Calculated properties

r2SCAN+rVV10 run on SmSb3Se6 (P21/m), (001) surface finished: specific surface energy = 0.3 J m⁻²
r2SCAN+rVV10 run on triclinic Pt3Ge4IrSe4 (#1) finished: G = 61 GPa, Young modulus = 160 GPa
r2SCAN run on hexagonal Tl4Sm5 (#193) finished: G = 27 GPa, Young modulus = 69 GPa
r2SCAN+U run on monoclinic Mn3Li2Si3O10 (#15) finished: theoretical density = 3.48 g cm⁻³, energy relative to the most stable decomposition products = 19 meV per atom
r2SCAN run on rhombohedral Ir3Y (#166) finished: formation enthalpy = -0.6 eV/atom
r2SCAN run on monoclinic Ag3Pd6Te (#11) finished: total magnetic moment per atom = 0.0 μB/atom
DD-RSH-CAM with spin-orbit coupling run on MgSb2Se4 (C2/m) finished: calculated difference between the lowest direct and fundamental band gaps (E_dir − Eg) in DD-RSH-CAM = 0.10 eV
HSE06 run on TlCr3O8 (C2/m) finished: calculated Eg^dir = 3.28 eV, theoretical density = 4.25 g cm⁻³, energy relative to the most stable decomposition products = 11 meV per atom
vdW-DF-cx run on trigonal Ta2CSe2 (#164), (0001)-oriented surface finished: work function Φ = 5.0 eV
HSE06 run on monoclinic WLuO4 (#13) finished: calculated Eg^dir = 1.68 eV, theoretical density = 9.91 g cm⁻³, energy relative to the most stable decomposition products = 85 meV per atom
r2SCAN+U run on orthorhombic GaFeO3 finished: total magnetic moment per atom = 0.0 μB/atom; vs observed: saturation moment per atom 0.09 μB (orthorhombic Pc2_1n, ceramic, 5 K, vibrating sample magnetometry)
HSE06 run on tetragonal GaCd2CuSe4 (#82) finished: calculated Eg^dir = 1.27 eV, calculated band gap with SOC = 1.18 eV
HSE06 run on monoclinic OsSbTe (#14) finished: total magnetic moment per atom = 0.0 μB/atom
r2SCAN+rVV10 run on orthorhombic V2O5 (#62), (001)-oriented surface finished: specific surface energy = 0.2 J m⁻²
HSE06 run on orthorhombic HfCdO3 (#62) finished: calculated Eg^dir = 4.05 eV
r2SCAN+rVV10 run on orthorhombic InAsTe (#62) finished: formation enthalpy = -0.2 eV/atom
HSE06 run on Ba4Nb2O9 (P321) finished: formation enthalpy = -3.0 eV/atom
RPBE run on rhombohedral ordered Mg0.5Zn0.5Se (#160), (11-20)-oriented surface finished: RPBE ΔE_ads(*H) = 1.69 eV, *H2O adsorption energy ΔE from RPBE = -0.87 eV, H adsorption energy minus H2O adsorption energy (RPBE) = 2.56 eV
r2SCAN run on cubic Pt2Sm2O7 (#227) finished: theoretical density = 9.65 g cm⁻³, energy relative to the most stable decomposition products = -100 meV per atom
r2SCAN run on monoclinic BaAs2O6 (#15) finished: calculated Eg^dir = 3.77 eV
r2SCAN run on trigonal RuBi2Ba3O9 (#165) finished: total magnetic moment per atom = 0.0 μB/atom
r2SCAN+rVV10 run on tetragonal SnEr2Te (#141) finished: formation enthalpy = -1.2 eV/atom
r2SCAN+U run on Ca3MnV4(PO4)8 (C2/m) finished: calculated band gap = 1.5 eV
r2SCAN run on rhombohedral Al7Cu2Y3 (#166) finished: G = 72 GPa, Young modulus = 172 GPa